When unstrained CaC2 (P-1) is measured, the volume is 16.32 Å³/atom (diffraction).
Task: estimate the DFT-PBEsol result for calcium carbide [I4/mmm, No. 139] (-1.2% (110) biaxial strain).
Answer: volume 15.2 Å³/atom

Q: What does WC give for TiCrIrZn [F4̄3m, No. 216] (-2% strain applied along the [001] axis)?
A: The orbital moment of the most magnetic element is 0.041 μB.